DFT results

SrGaAlSe4(101) surface (P4/nbm), 4.8 Å thin film by HSE06 → surface energy 0.27 J/m²
K2MgZrSeS3 (Pm) by r²SCAN → electron effective mass 0.64 electron masses
TaMnCo2(110) surface (Fm-3m), 8.3 Å thin film by r2SCAN+rVV10 → magnetic moment 1.44 μB per atom
MnCo7 (P4/mmm), neutral Co vacancy (site 4 of 4), 32-atom cell by PBEsol → mean outward shift of the defect site's first shell of neighbours -0.022 Å, largest shift of a host atom 0.035 Å
Al5B2N7 (R3m) by PBEsol → elastic constant C13 89.68 GPa, elastic constant C33 566.0 GPa, elastic constant C44 103.9 GPa, Poisson's ratio (Hill average) 0.294, Vickers hardness (empirical estimate) 16.27 GPa
HfNbAg (P4/nmm), (100) surface, 8.5 Å film by HSE06 (remark: doubtful: it includes the strain energy of another functional's geometry) → surface energy 1.95 J/m²
Ta2W2O11 (R-3m) by rVV10 (remark: doubtful) → hole mass (harmonic mean over directions) 2.342 m_e
W5MoAl2 (P-4m2) by PBEsol → calculated band gap 0.00 eV
GaAl6P3As4 (Imm2), neutral Ga_As (site 4 of 4), 28-atom cell, chemical potentials of the pure elements by LDA (remark: doubtful: it includes the strain energy of another functional's geometry) → formation energy 2.89 eV
Ca2BN2Cl (Pnma) by HSE06 → calculated band gap 4.48 eV; vs experiment: band gap 3.99 eV (powder, diffuse reflectance)
ScHfZr2(001) surface (Pnma), 6.4 Å thin film by HSE06 (remark: doubtful: it includes the strain energy of another functional's geometry) → surface energy 1.84 J/m²
Ca2Pt7ZnP3 (I-4m2) by r²SCAN → lattice constant a 4.019 Å, lattice constant c 26.81 Å
Co2RhNiAgAl5 (Amm2) by r²SCAN → volume 12.7 Å³ per atom
Y3Ta6ON11 (Cm), middle pair by HSE06 → density of states within about 0.4 eV of the Fermi level 0.148 states/eV per atom
BaSrSnO4 (Cmcm), Ag_Sr, on 1 of 6 sublattice sites by r²SCAN → substitution energy 7.42 eV
V2TaMoS8 (P-6m2), Sb_S (site 4 of 4), on 1 of 24 sublattice sites by rVV10 → substitution energy 2.29 eV